{"compound": "rhombohedral AuPd2Ba", "space_group": "R-3m, No. 166", "method": "DFT-PBEsol", "density of states within about 0.2 eV of the Fermi energy [states/eV per atom]": 0.384, "mean magnitude of the group velocity on the Fermi surface [10⁵ m/s]": 7.430, "shear modulus (VRH average) [GPa]": 24.27, "E_VRH [GPa]": 64.24, "C11 [GPa]": 163.4, "C12 [GPa]": 56.47}
{"compound": "monoclinic Al5Cu3Ru2", "space_group": "C2/m, No. 12", "method": "DFT-HSE06", "density of states within about 0.4 eV of the Fermi energy [states/eV per atom]": 0.236}
{"compound": "CoPd4Ni3", "space_group": "P3m1", "system": "(11-20) surface, 6.6 Å film", "method": "DFT-HSE06", "work function Φ [eV]": 4.43}
{"compound": "Sc2Bi3SbTe9", "space_group": "P1", "system": "neutral Te-on-Sc antisite (site 2 of 2), 30-atom cell", "method": "r²SCAN+D3(BJ)", "mean outward relaxation of the nearest neighbours around the defect [Å]": 0.202, "largest host-atom relaxation distance [Å]": 0.427}
{"compound": "(010) orthorhombic GaAuSe2 surface", "space_group": "Pna21, No. 33", "system": "4.3 Å film", "method": "DFT (LDA)", "theoretical band gap [eV]": 1.76}
{"compound": "monoclinic V2PdTe6", "space_group": "C2/m, No. 12", "system": "atomically thin sheet, 2 layers", "method": "r²SCAN+rVV10", "net magnetic moment μ [μB/atom]": 0.35}
{"compound": "(100) orthorhombic Ru2LaGeN surface", "space_group": "Cmcm, No. 63", "system": "5.9 Å film", "method": "r²SCAN+SOC", "remark": "doubtful: it includes the strain energy of another functional's geometry", "surface formation energy [J m-2]": 1.78}
{"compound": "tetragonal ordered PbSe0.5Te0.5", "space_group": "P4/nmm, No. 129", "method": "DFT-PBEsol", "theoretical band gap [eV]": 0.28, "experiment": "PbSe0.5Te0.5 (alloy, Fm-3m): band gap = 0.3 eV (300 K, optical gap)"}
{"compound": "(001) orthorhombic Rh2Ta surface", "space_group": "Pnma, No. 62", "system": "4.1 Å film", "method": "DFT-PBEsol", "work function Φ [eV]": 4.19}
{"compound": "monoclinic Zr2Ti3C2N3", "space_group": "C2/m, No. 12", "method": "MACE-MPA-0 (machine-learned potential)", "shear modulus (VRH average) [GPa]": 154.4, "E_VRH [GPa]": 382.6, "ν_VRH": 0.239, "vL (polycrystal) [km/s]": 8.705, "polycrystalline transverse sound velocity [km/s]": 5.101, "elastic Debye temperature θD [K]": 757.8}
{"compound": "Ba2Nb2O7", "space_group": "C2/m", "system": "(110) surface, 12.4 Å film", "method": "r²SCAN+rVV10", "IP [eV]": 6.29}
{"compound": "tetragonal Ti2Si3C5", "space_group": "I-4m2, No. 119", "system": "substitutional tantalum impurity at the titanium site, 1 in 10", "method": "r²SCAN+D3(BJ)", "remark": "doubtful", "net spin magnetization integrated over the cell [μB]": 0.091, "max. atomic spin moment ms [μB]": 0.005}
{"compound": "(110) monoclinic ordered In0.5Ga0.5Bi surface", "space_group": "C2/m, No. 12", "system": "4.3 Å film", "method": "DFT-PBEsol", "remark": "doubtful", "work function Φ [eV]": 3.95}
{"compound": "trigonal WSiGe", "space_group": "P3212, No. 153", "method": "DFT-PBEsol", "shear modulus (VRH average) [GPa]": 130.3, "E_VRH [GPa]": 324.6, "highest Γ-point phonon frequency of the simulation cell [cm^-1]": 361.2, "ΔH_mix relative to WSi2 (P6222) and WGe2 (P6222) [meV atom⁻¹]": 30.70, "ν_VRH": 0.246, "vL (polycrystal) [km/s]": 5.891}
{"compound": "(11-20) trigonal In2Zn2YLa surface", "space_group": "P-3m1, No. 164", "system": "7.0 Å film", "method": "DFT-r2SCAN", "average nearest-neighbor distance [Å]": 2.868, "separation of the film's two opposite outermost atomic planes [Å]": 5.003, "minimum nearest-neighbour distance [Å]": 2.717}
{"compound": "MoGa3", "space_group": "P42/mnm", "system": "Al substituting for Ga (3-fold site), 1 in 24", "method": "r²SCANh", "theoretical largest energy gap near the Fermi level [eV]": 0.615, "theoretical gap between the highest occupied and lowest unoccupied levels [eV]": 0.615}
{"compound": "(11-20) hexagonal AgBaP surface", "space_group": "P63/mmc, No. 194", "system": "11.1 Å film", "method": "DFT-HSE06", "IP [eV]": 3.64}
{"compound": "Sn2Ge3SSe4", "space_group": "Cm", "system": "neutral Ge vacancy (site 1 of 3), 30-atom cell", "method": "DFT-r2SCAN", "remark": "doubtful: it relaxed to a cell whose proportions differ from the given one's by over 8%", "theoretical largest energy gap near the Fermi level [eV]": 0.359, "theoretical gap between the highest occupied and lowest unoccupied levels [eV]": 0.269}
{"compound": "tetragonal gallium orthoniobate", "space_group": "I-4, No. 82", "system": "substitutional germanium impurity at the gallium site, 1 in 4", "method": "vdW-DF-cx", "theoretical largest energy gap near the Fermi level [eV]": 3.560, "theoretical gap between the highest occupied and lowest unoccupied levels [eV]": 0.288}
{"compound": "Sc5Si2Te2", "system": "(001) film, about 11 Å thick (on the ordered crystal's own axes), with La for the outermost Sc", "method": "DFT-r2SCAN", "work function Φ [eV]": 2.31}
{"compound": "TaCr2", "space_group": "Fd-3m", "system": "Mn substituting for Cr, 1 in 16", "method": "DFT-HSE06", "density of states within about 0.4 eV of the Fermi energy [states/eV per atom]": 0.673}
{"compound": "(11-20) rhombohedral TiSrSb2 surface", "space_group": "R-3m, No. 166", "system": "4.1 Å film", "method": "DFT-PBEsol", "IP [eV]": 4.21}
{"compound": "monoclinic InTlF3", "space_group": "C2/m, No. 12", "method": "HISS", "theoretical smallest valence-to-conduction band gap at the same k-point [eV]": 4.180, "orientationally averaged effective hole mass (harmonic average) [m_e]": 1.695}
{"compound": "(100) tetragonal MoNb surface", "space_group": "P4/nmm, No. 129", "system": "9.0 Å film", "method": "DFT-r2SCAN", "surface formation energy [J m-2]": 2.66}
{"compound": "tetragonal Zr2N2O", "space_group": "I4/mmm, No. 139", "system": "neutral zirconium interstitial, 25-atom cell, from the pure elements", "method": "DFT-PBEsol", "formation energy [eV]": 1.47}
{"compound": "(110) monoclinic CdNaSbS3 surface", "space_group": "C2/c, No. 15", "system": "8.5 Å film", "method": "DFT-HSE06", "theoretical smallest valence-to-conduction band gap at the same k-point [eV]": 1.272}
{"compound": "(010) monoclinic HgCd4SeTe4 surface", "space_group": "Cm, No. 8", "system": "4.5 Å film", "method": "HISS", "E_vac − E_CBM [eV]": 3.27}
{"compound": "monoclinic Li8Ca2AsP3", "space_group": "Pm, No. 6", "method": "DFT-PBEsol", "crystal density [g cm⁻³]": 2.152, "average nearest-neighbor distance [Å]": 2.567, "cell parameter a [Å]": 7.354, "b-axis length [Å]": 4.246, "cell length c [Å]": 7.892, "interaxial angle β in the conventional cell [degrees]": 108.1}
{"compound": "monoclinic SnHf3Se8", "space_group": "P2/m, No. 10", "system": "atomically thin sheet, 1 layer", "method": "r²SCAN+D3(BJ)", "E_vac − E_CBM [eV]": 5.80}
{"compound": "rhombohedral Ti3Al4C6", "space_group": "R-3m, No. 166", "method": "MS-PBEl", "density of states within about 0.4 eV of the Fermi energy [states/eV per atom]": 0.154}
{"compound": "(100) tetragonal InAg2Au surface", "space_group": "I4/mmm, No. 139", "system": "8.2 Å film", "method": "DFT-PBEsol", "remark": "doubtful", "density of states within about 0.2 eV of the Fermi energy [states/eV per atom]": 0.381}
{"compound": "rhombohedral Y4La", "space_group": "R-3m, No. 166", "method": "TASK", "density of states within about 0.2 eV of the Fermi energy [states/eV per atom]": 1.410}